* Al4Cl7 (space group R-3m), pressurized to 4 GPa: PBEsol average electron effective mass 0.84 m_e
* CsNiBF6 (space group Imma): PBE+U E_f -2.6 eV atom⁻¹
* LiF (lithium fluoride), pressurized to 2.5 GPa: r2SCAN Tm 1455 K; vs experiment: LiF (cubic, Fm-3m) at ambient pressure: melting point 845 °C
* SnO2 (tin dioxide), two-dimensional crystal: PBEsol calculated bandgap energy 2.8 eV
* h-ScN (space group P63/mmc), started as wurtzite: MACE-MPA-0 (machine-learned potential) GH 77.98 GPa, VRH-averaged elastic modulus E 202.5 GPa, relative energy (rocksalt phase = 0) 86.09 meV atom⁻¹, isotropic Poisson ratio (VRH) 0.299, longitudinal wave velocity of the polycrystalline aggregate 8.616 km s⁻¹, isotropic aggregate VS 4.617 km s⁻¹
* GaIn5N6 (space group P-6m2): PBEsol volume 14 Å³ per atom
* TaNbWC3 (space group I4mm): PBE E_f -0.4 eV atom⁻¹
* PtS2 (space group P-3m1): GFN1-xTB (tight binding) (remark: without LO-TO splitting) highest phonon wavenumber at q = 0 (without LO–TO splitting) 255 cm⁻¹; vs experiment: PtS2 (P-3m1): highest zone-centre phonon 343 cm⁻¹ (film, Raman)
* ordered AlTa0.5Nb0.5O4 (space group Cm), +3% strain along [100], no Poisson relaxation: PET-MAD-S 1.6 (machine-learned potential) elastic strain energy 7.926 meV atom⁻¹, tension-positive uniaxial stress 6.747 GPa
* CaMgGe (space group F-43m): WC average electron effective mass 0.33 m_e
* La2RhIn8 (space group P4/mmm): AM05 N(E) within ~0.4 eV of EF 0.433 states/eV per atom
* CuAu-ordered AgInSe2 (space group P-4m2): PBEsol bulk modulus 55 GPa; vs experiment: AgInSe2 (chalcopyrite, I-42d): bulk modulus 42 GPa
* NaEuCd2 (space group P4/mmm): PBEsol net magnetic moment μ 1.8 Bohr magnetons per atom
* AlN (space group Fm-3m): LDA E_f -1.7 eV atom⁻¹; vs experiment: AlN (hexagonal, P63mc): formation enthalpy -318.6 kJ/mol, or -1.651 eV/atom
* Sr3V2O8 (space group R-3m), +2.4% uniaxial strain along [0001], other dimensions held: HSE06 calculated minimum direct energy gap 5.384 eV; vs experiment: unstrained Sr3V2O8 (R-3m): band gap 3.45 eV (powder, 295 K, UV-visible diffuse reflectance)
* Ga2AlN3 (space group P3m1), +3% strain along [11-20], no Poisson relaxation: LDA average electron effective mass 0.21 m_e